1. CoPSe (P2₁3): LDA+U theoretical energy band gap 0.8 eV
2. Zn₂Sc₂Zr (I4/mmm), on the lattice of Mg2Sc2Zr: HSE06 hybrid DFT theoretical energy band gap 0.0 eV
3. Al4PAs3 (P-4m2): HSE06 hybrid DFT theoretical energy band gap 2.0 eV
4. TiRhCu4 (F-43m): HSE06 hybrid DFT theoretical energy band gap 0.0 eV
5. Ga₂InAsSb₂ (Imm2), +4.5% uniaxial strain along [001], other dimensions held: DFT (PBEsol) theoretical energy band gap 0.0 eV
6. Na2AgSb (Cmcm): evGW0@r2SCAN theoretical energy band gap 1.0 eV
7. Ag₂AlGaO₄ (P3̄m1), 1 + 1 superlattice: HSE06 hybrid DFT theoretical energy band gap 2.5 eV
8. HfZrRu₂Sb₂ (P4̄m2): HSE06 hybrid DFT theoretical energy band gap 0.0 eV
9. Ga₅PAsSb₃ (R3m), +0.8% biaxial strain in the (10-10) plane: r2SCAN meta-GGA theoretical energy band gap 0.0 eV
10. ZrTiTa₄Mo₆ (C2/m): DFT-LDA theoretical energy band gap 0.0 eV
11. AlBP₂ (R3m), at 6 GPa: optB88-vdW theoretical energy band gap 0.6 eV
12. Pb₃Mg₂Se₂Te₃ (Imm2): HSE06 hybrid DFT theoretical energy band gap 1.3 eV
13. CaRu₂GeAs (I4mm), +1% biaxial strain in the (100) plane, other dimensions held: HSE06 hybrid DFT theoretical energy band gap 0.0 eV
14. NbWO4 (P-421m): PBEsol+DMFT theoretical energy band gap 0.0 eV
15. TlAsF₆ (R3̄): HSE06 hybrid DFT theoretical energy band gap 6.2 eV
16. wurtzite ZnS (P63mc): r2SCAN meta-GGA theoretical energy band gap 2.8 eV; vs experiment: band gap 3.91 eV (2H, 2 K, gap at Gamma)
17. MgScNO (P4/mmm): r2SCANh theoretical energy band gap 2.0 eV
18. Sn2GeSi7 (Imm2): HSE06 hybrid DFT theoretical energy band gap 0.6 eV
19. TiGa (P4/mmm): OFR2 theoretical energy band gap 0.0 eV
20. Nb₄TaCN₄ (P6̄m2): rSCAN theoretical energy band gap 0.0 eV
21. CsNaLiF3 (I4mm): r2SCAN meta-GGA theoretical energy band gap 7.3 eV
22. Zr₂C (P3̄m1), on the lattice of Nb2C: DFT-LDA theoretical energy band gap 0.0 eV
23. CuBS2 (I-42d): evGW0@r2SCAN theoretical energy band gap 2.5 eV; vs experiment: band gap 3.61 eV (powder, UV-Vis diffuse reflectance)
24. Sn₄Ge₃Pb₃ (R3m): MS2 theoretical energy band gap 0.0 eV